Simulation summary

monoclinic NbW3S7Se [No. 6], [010] axis strained uniaxially by -1.5% / GFN1-xTB (tight binding) / volume 16.8 Å³ per atom
cubic Co3NiSi8 [No. 221], P = 16 GPa / GFN1-xTB (tight binding) / volume 12.7 Å³ per atom
tetragonal Ca2ScNbO6 [No. 123] / DFT (PBE) / volume 13.2 Å³ per atom
monoclinic HfSn3S8 [No. 12], biaxially strained by +1.5% in the (100) plane / PBE+D3(BJ) / volume 22.8 Å³ per atom
orthorhombic CoNi2Si6 [No. 71] / PET-OMat-S (machine-learned potential) / volume 13.0 Å³ per atom
orthorhombic MgZnO2 [No. 31] / MACE-MPA-0 (machine-learned potential) / volume 12.3 Å³ per atom
β-Ga2O3 [C2/m], -1.2% biaxial strain in the (001) plane / MACE-MPA-0+D3(BJ) (machine-learned potential) / volume 10.5 Å³ per atom [experimental value: unstrained Ga2O3 (C2/m): volume = 10.44 Å³/atom (273 K, diffraction)]
trigonal PbSi3C4 [No. 156] / DFT (PBE) / volume 12.3 Å³ per atom